Simulation summary

Nb2WReS8 in Pmm2, Pmm2 order with 0% unlike pairs by r2SCAN+rVV10 -> volume 18.6 Å³/atom
L10 NiFe in P4/mmm by PBEsol (remark: not the ground state) -> volume 10.6 Å³/atom [measured: volume = 11.49 Å³/atom (diffraction)]
Sn6GeSi3 in R3m by PBEsol -> volume 28.7 Å³/atom
ordered In0.75Al0.25Sb in Fmm2 by PBEsol -> volume 33.2 Å³/atom
TiTaGe2Si2 in F222 by HSE06 -> volume 14.9 Å³/atom
Zr6RuC in P-1 by MACE-MPA-0 (machine-learned potential) -> volume 19.4 Å³/atom
ScTaCoSi2 in C2/m, biaxial ε_∥ = +2%, (010) plane by PBEsol -> volume 14.8 Å³/atom
ordered Ba0.75Ca0.25S in P4/mmm by PET-OMat-S (machine-learned potential) -> volume 31.4 Å³/atom
IrMn in P4/mmm, biaxial ε_∥ = +0.5%, (001) plane by r²SCAN -> volume 13.8 Å³/atom [measured: unstrained IrMn (P4/mmm): volume = 13.53 Å³/atom (diffraction)]
Ta7Cr in R-3m by optB88-vdW -> volume 17.4 Å³/atom
Ba2UNiO6 in Fm-3m by r²SCAN -> volume 14.5 Å³/atom
Y2Co5P2 in P4/mmm by r2SCAN+rVV10 -> volume 13.8 Å³/atom
TiCuAg3Al in Amm2 by r²SCAN -> volume 15.6 Å³/atom
cubic quadruple perovskite SrMn7O12 by PBEsol -> volume 10.0 Å³/atom
C18H10Cl2O2S2 in P2_1/c by r2SCAN+D3(BJ)-ATM -> volume 11.1 Å³/atom [measured: volume = 11.04 Å³/atom (130 K, diffraction)]
Sc2PSe in Pmmn, biaxial ε_∥ = -0.75%, (001) plane by optPBE-vdW -> volume 19.7 Å³/atom
MgCdO2 in Pmmn by SevenNet-l3i5 (machine-learned potential) -> volume 11.7 Å³/atom
NdRh6Ge4 in P-6m2 by SevenNet-0 (machine-learned potential) -> volume 16.1 Å³/atom
ScTa2Ga4 in I4/mmm by r2SCAN+SOC -> volume 17.1 Å³/atom
Fe3Ge5Se2Te6 in Cm by PBEsol -> volume 22.3 Å³/atom
BaIrSiO6 in P312 by r²SCAN -> volume 13.9 Å³/atom
ordered PbMg3Se2Te1.5S0.5 in Fmm2, biaxial ε_∥ = -2%, (001) plane by CHGNet 0.3.0 (machine-learned potential) -> volume 31.5 Å³/atom
Pt3Cu3Al2 in Pmmm by r²SCAN -> volume 13.4 Å³/atom
PtNi6Au in P4/mmm by PBEsol -> volume 11.9 Å³/atom